GGA-PBEsol predicts that TaNbN2 in Amm2 has a ρ of 12.00 g/cm^3 and an average nearest-neighbor distance of 2.193 angstrom. GGA-PBE gives Ta2NbAl6 in C222 a ρ of 6.715 g/cm^3, an average nearest-neighbor distance of 2.724 angstrom, an a-axis lattice constant of 4.996 angstrom, a lattice parameter b of 8.745 angstrom, a c of 6.982 angstrom and a mean distance between the aluminum site and the 10 closest atoms of 2.840 angstrom. r²SCAN gives cinnabar (mercuric sulfide) a ρ of 7.602 g/cm^3, an average nearest-neighbor distance of 2.380 angstrom and a c of 9.647 angstrom. When it is measured, the density is 8.1 g/cm³ (cinnabar) and a = 4.15, c = 9.5 Å (cinnabar). GGA-PBE predicts that ordered Mg₀.₇₅Zn₀.₂₅Se in Cmmm has a ρ of 4.592 g/cm^3, an average nearest-neighbor distance of 2.707 angstrom, an a-axis lattice constant of 7.730 angstrom, a lattice parameter b of 11.00 angstrom, a c of 3.863 angstrom and a mean distance between the selenium site and the 6 closest atoms of 2.739 angstrom. GGA-PBEsol gives HfN₆Nb₂Ti₃ in P3m1 a ρ of 8.136 g/cm^3, an average nearest-neighbor distance of 2.148 angstrom, an a-axis lattice constant of 3.044 angstrom, a c of 15.06 angstrom and a mean distance between the titanium site and the 6 closest atoms of 2.125 angstrom. LDA gives B3 magnesium sulphide a ρ of 2.132 g/cm^3, an average nearest-neighbor distance of 2.425 angstrom, an a-axis lattice constant of 5.600 angstrom and a mean distance between the sulfur site and the 4 closest atoms of 2.425 angstrom. As measured, it has a = 5.62 Å (zincblende). As measured, MgS (cubic, Fm-3m) has a density of 2.68 g/cm³ (298 K). r²SCAN predicts that NbW in R-3m has a ρ of 13.24 g/cm^3, an average nearest-neighbor distance of 2.803 angstrom, an a-axis lattice constant of 2.803 angstrom, a c of 15.30 angstrom and a mean distance between the niobium site and the 12 closest atoms of 2.911 angstrom. GGA-PBEsol gives dinickel phosphide (Ni₂P) in Pnma a ρ of 7.581 g/cm^3, an average nearest-neighbor distance of 2.199 angstrom, an a-axis lattice constant of 5.641 angstrom, a lattice parameter b of 3.486 angstrom, a c of 6.610 angstrom and an avg. 1NN shell distance (Ni site) of 2.561 angstrom. Experiment gives Ni2P (hexagonal, P-62m) a density of 7.33 g/cm³ (theoretical density). GGA-PBEsol predicts that wurtzite ZnSe in P63mc has a ρ of 5.337 g/cm^3, an average nearest-neighbor distance of 2.442 angstrom, an a-axis lattice constant of 3.982 angstrom, a c of 6.542 angstrom and a mean distance between the selenium site and the 4 closest atoms of 2.443 angstrom. Measurements on it find a density of 5.26 g/cm³ (wurtzite, 300 K) and a = 4.003, c = 6.54 Å (single crystal). GGA-PBEsol gives NiPtRh₆ in P-6m2 a ρ of 13.44 g/cm^3, an average nearest-neighbor distance of 2.658 angstrom, an a-axis lattice constant of 5.350 angstrom, a c of 4.343 angstrom and a mean distance between the rhodium site and the 12 closest atoms of 2.670 angstrom. GGA-PBEsol predicts that MnFe in Pm-3m has a ρ of 8.636 g/cm^3, an average nearest-neighbor distance of 2.401 angstrom, an a-axis lattice constant of 2.772 angstrom and a mean distance between the manganese site and the 8 closest atoms of 2.401 angstrom. GGA-PBEsol predicts that AuPb₄PdSb₄ in C222 has a ρ of 10.20 g/cm^3, an average nearest-neighbor distance of 2.847 angstrom, an a-axis lattice constant of 6.601 angstrom, a lattice parameter b of 11.98 angstrom, a c of 6.672 angstrom and a mean distance between the lead site and the 4 closest atoms of 3.032 angstrom.